First-principles data

SevenNet-l3i5+D3(BJ) (machine-learned potential) predicts that ordered Sc0.8In0.2N in C2/m has a shear modulus (Hill average) of 124.1 GPa, a Young's modulus (Hill average) of 309.2 GPa, a Poisson's ratio (Hill average) of 0.246, a longitudinal speed of sound in a polycrystal of 8.369 km/s, a transverse speed of sound in a polycrystal of 4.859 km/s and an elastic Debye temperature of 710.7 K. PET-OMat-S (machine-learned potential) gives lithium iron arsenate (LiFeAsO4) in I-4 a shear modulus (Hill average) of 15.80 GPa, a Young's modulus (Hill average) of 43.02 GPa, an elastic constant C11 of 72.37 GPa, an elastic constant C12 of 41.44 GPa, an elastic constant C13 of 46.96 GPa and an elastic constant C33 of 54.21 GPa. CHGNet 0.3.0 (machine-learned potential) gives the Mg-In compound MgIn3 in Pm-3m a shear modulus (Hill average) of 0.84 GPa, a Young's modulus (Hill average) of 2.50 GPa, an elastic constant C11 of 28.57 GPa, an elastic constant C12 of 24.48 GPa, an elastic constant C44 of 0.42 GPa and a Poisson's ratio (Hill average) of 0.484. PET-OMat-S (machine-learned potential) gives Au2GeS3 in Fdd2 a shear modulus (Hill average) of 11.64 GPa, a Young's modulus (Hill average) of 30.68 GPa, an energy relative to the Cc structure of -12.09 meV/atom, a Poisson's ratio (Hill average) of 0.318, a longitudinal speed of sound in a polycrystal of 2.560 km/s and a transverse speed of sound in a polycrystal of 1.324 km/s. PET-MAD-S 1.6 (machine-learned potential) gives Li4SrSe2Br2 in P4/mmm a shear modulus (Hill average) of 12.11 GPa, a Young's modulus (Hill average) of 31.31 GPa, an elastic constant C11 of 46.19 GPa, an elastic constant C12 of 16.53 GPa, an elastic constant C13 of 15.61 GPa and an elastic constant C33 of 39.42 GPa. PBE+D3(BJ) predicts that trigonal tellurium has a shear modulus (Hill average) of 24.03 GPa, a Young's modulus (Hill average) of 59.18 GPa, an elastic constant C11 of 55.28 GPa, an elastic constant C12 of 12.28 GPa, an elastic constant C13 of 33.68 GPa and an elastic constant C33 of 87.48 GPa. Experiment gives it a shear modulus of 16 GPa (trigonal), a Young's modulus of 41 GPa, a C11 of 32.57 GPa (trigonal, single crystal, 298 K), a C12 of 9 GPa (single crystal, 293 K, ultrasonic), a C13 of 24.9 GPa (trigonal, single crystal, constant electric field) and a C33 of 71.7 GPa (single crystal). GGA-PBEsol gives ordered Hg0.5Mg0.5Se0.5Te0.5 in R3m a shear modulus (Hill average) of 13.63 GPa, a Young's modulus (Hill average) of 36.91 GPa, an elastic constant C11 of 69.37 GPa, an elastic constant C12 of 35.69 GPa and an elastic constant C13 of 27.45 GPa. PET-OMat-S (machine-learned potential) predicts that Al7P4As3 in R3m has a shear modulus (Hill average) of 43.27 GPa, a Young's modulus (Hill average) of 108.8 GPa, an elastic constant C11 of 140.6 GPa, an elastic constant C12 of 46.01 GPa, an elastic constant C13 of 37.64 GPa and an elastic constant C33 of 150.3 GPa. GFN1-xTB (tight binding) gives SnCSi6 in R3m a shear modulus (Hill average) of 31.32 GPa, a Young's modulus (Hill average) of 84.87 GPa, an elastic constant C11 of 142.8 GPa, an elastic constant C12 of 67.63 GPa, an elastic constant C13 of 74.91 GPa and an elastic constant C33 of 160.2 GPa. GFN1-xTB (tight binding) predicts that In3PAs2 in P3m1 has a shear modulus (Hill average) of 15.93 GPa, a Young's modulus (Hill average) of 43.75 GPa, an elastic constant C11 of 81.61 GPa, an elastic constant C12 of 48.22 GPa, an elastic constant C13 of 41.68 GPa and an elastic constant C33 of 91.19 GPa. r²SCAN predicts that gallium phosphate (GaPO4) in I-4 has a shear modulus (Hill average) of 19.93 GPa, a Young's modulus (Hill average) of 47.67 GPa, an elastic constant C11 of 59.52 GPa, an elastic constant C12 of -9.92 GPa and an elastic constant C13 of 22.79 GPa. r²SCAN predicts that rutile manganese(II) fluoride in P42/mnm has a shear modulus (Hill average) of 29.37 GPa, a Young's modulus (Hill average) of 80.30 GPa, a largest spin moment on one atom of 4.603 μB, a Poisson's ratio (Hill average) of 0.367 and a longitudinal speed of sound in a polycrystal of 5.938 km/s. In the lab, it shows a shear modulus of 30 GPa (single crystal, Voigt-Reuss-Hill average of measured single-crystal constants), an ordered moment of 5 μB (rutile, for Mn), a Poisson's ratio of 0.349 (rutile, 293 K, Hill average of single-crystal constants, pulse ultrasonic) and a longitudinal speed of sound of 5.779 km/s (rutile, 300 K, Hill average of single-crystal constants, pulse ultrasonic). Stillinger-Weber (force field) gives ordered Zn0.75Hg0.25Se in Pm a shear modulus (Hill average) of 26.26 GPa and a Young's modulus (Hill average) of 69.37 GPa. SevenNet-0 (machine-learned potential) gives Co in Im-3m (remark: doubtful: the cell is unstable against strain in DFT) a shear modulus (Hill average) of 40.53 GPa, a Young's modulus (Hill average) of 104.7 GPa, an elastic constant C11 of 86.08 GPa, an elastic constant C12 of 82.38 GPa and an elastic constant C44 of 126.3 GPa. Experiment gives Co (P63/mmc) a shear modulus of 76.5 GPa and a Young's modulus of 210 GPa (in tension). SevenNet-0 (machine-learned potential) gives Zn2Ga2O5 in P63/mmc a shear modulus (Hill average) of 45.35 GPa, a Young's modulus (Hill average) of 124.0 GPa, an elastic constant C11 of 215.8 GPa, an elastic constant C12 of 150.4 GPa, an elastic constant C13 of 100.9 GPa and an elastic constant C33 of 266.8 GPa. MACE-MPA-0 (machine-learned potential) gives the cadmium zinc oxide Cd2Zn5O7 in R3m a shear modulus (Hill average) of 31.25 GPa, a Young's modulus (Hill average) of 85.72 GPa, an elastic constant C11 of 162.9 GPa, an elastic constant C12 of 82.28 GPa, an elastic constant C13 of 79.34 GPa and an elastic constant C33 of 198.3 GPa.